Calculated properties

Q: What does PBE give for the (100) face of PtNiAl2 (#31) (4.1 Å thick film)?
A: The E_vac − E_F is 4.69 eV.

Q: What does PBE give for the (10-10) face of ScHf5 (#189) (14.3 Å thick film)?
A: The E_vac − E_F is 2.74 eV.

Q: What does WC give for the (001) face of TiIrSi2 (#11) (6.0 Å thick film)?
A: The E_vac − E_F is 4.92 eV.

Task: estimate the PBEsol result for the (110) surface of TaNbP2 (Pmm2) (5.9 Å film).
Answer: E_vac − E_F 3.96 eV

Q: What does LDA give for the (110) face of RuNiCu3 (#107) (3.6 Å thick film)?
A: The E_vac − E_F is 4.94 eV.

Q: What does r²SCAN+D3(BJ) give for a nanosheet of ScInSe3 (#156) (3 monolayers) (remark: doubtful: the k-mesh, or the interpolation on it, may be too coarse)?
A: The E_vac − E_F is 3.43 eV.

Task: estimate the PBEsol result for the (11-20) face of Hf4CN3 (#166) (6.4 Å thick film).
Answer: E_vac − E_F 3.51 eV

Q: What does LDA give for the (11-20) face of Pb2SeTe (#166) (6.8 Å thick film)?
A: The E_vac − E_F is 4.48 eV.

Q: What does PW91 give for a (110) film of AuInSn (about 9 Å thick)?
A: The E_vac − E_F is 4.20 eV.

Task: estimate the PBEsol result for the (100) face of ZrTi2N3 (#12) (13.0 Å thick film).
Answer: E_vac − E_F 2.53 eV

Q: What does PBEsol give for the (110) face of HgMgS2 (#123) (10.7 Å thick film)?
A: The E_vac − E_F is 4.94 eV.

Task: estimate the LDA result for a nanosheet of CuSnO2 (#99) (2 monolayers) (remark: doubtful).
Answer: E_vac − E_F 5.56 eV

Q: What does r2SCAN give for the (010) face of Hf2TiCN2 (#44) (4.5 Å thick film)?
A: The E_vac − E_F is 2.43 eV.

Task: estimate the LDA result for the (10-10) face of ZrS (#194) (11.6 Å thick film).
Answer: E_vac − E_F 4.09 eV

Q: What does rev-vdW-DF2 give for a nanosheet of Ni2SbTe2 (#194) (2 monolayers)?
A: The E_vac − E_F is 4.89 eV.

Q: What does AM05 give for a film, in (110) orientation, of ScAu2In (approx. thickness 7 Å, Li instead of the outermost Au)?
A: The E_vac − E_F is 3.37 eV.

Q: What does WC give for the (100) face of TiVO4 (#113) (9.1 Å thick film) (remark: doubtful)?
A: The E_vac − E_F is 5.48 eV.

Q: What does r2SCAN give for the (001) surface of Pd4Se (P-421c) (8.5 Å film)?
A: The E_vac − E_F is 4.75 eV.

Task: estimate the PBE result for the (110) surface of HfTaC2 (P4/mmm) (6.8 Å film).
Answer: E_vac − E_F 3.25 eV

Q: What does PBEsol give for the (11-20) face of PtSb2 (#164) (9.8 Å thick film)?
A: The E_vac − E_F is 4.58 eV.

Task: estimate the LDA result for the (111) face of fluorite-type PtSn2 (7.6 Å thick film).
Answer: E_vac − E_F 4.48 eV

Task: estimate the PBEsol result for the (111) face of CaF2-type CoSi2 (12.3 Å thick film).
Answer: E_vac − E_F 5.08 eV
Experiment gives CoSi2 (Fm-3m) a work function of 4.62 eV (polycrystal).

Task: estimate the PBE result for the (110) surface of TiTaNbC3 (I4mm) (6.7 Å film).
Answer: E_vac − E_F 3.56 eV

Task: estimate the LDA result for the (010) face of NbSn2 (#70) (5.0 Å thick film).
Answer: E_vac − E_F 4.09 eV

Q: What does LDA give for a nanosheet of rhombohedral GeSe (5 monolayers) (remark: doubtful)?
A: The E_vac − E_F is 5.25 eV.
In experiments on GeSe (Pnma), the work function is 5.27 eV (photoemission).

Task: estimate the r2SCAN result for the (11-20) face of TaNbC2 (#187) (5.5 Å thick film).
Answer: E_vac − E_F 3.77 eV

Task: estimate the PBE result for a film, in (111) orientation, of Cu (approx. thickness 10 Å, In instead of the outermost Cu).
Answer: E_vac − E_F 3.12 eV

Q: What does PBEsol give for the (010) face of LiAg3Pd2H4 (#38) (9.2 Å thick film)?
A: The E_vac − E_F is 4.52 eV.

Q: What does PBEsol give for the (10-10) face of anti-CdI2-type Ta2C (5.4 Å thick film)?
A: The E_vac − E_F is 3.26 eV.

Q: What does PBEsol give for the (110) surface of Fe2CoNiB2 (Fmm2) (7.2 Å film)?
A: The E_vac − E_F is 4.32 eV.

Task: estimate the LDA result for the (010) surface of HfZrH4 (C2/m) (5.3 Å film).
Answer: E_vac − E_F 3.08 eV

Q: What does r2SCAN give for the (010) surface of CuSe2 (Pnnm) (9.2 Å film)?
A: The E_vac − E_F is 5.25 eV.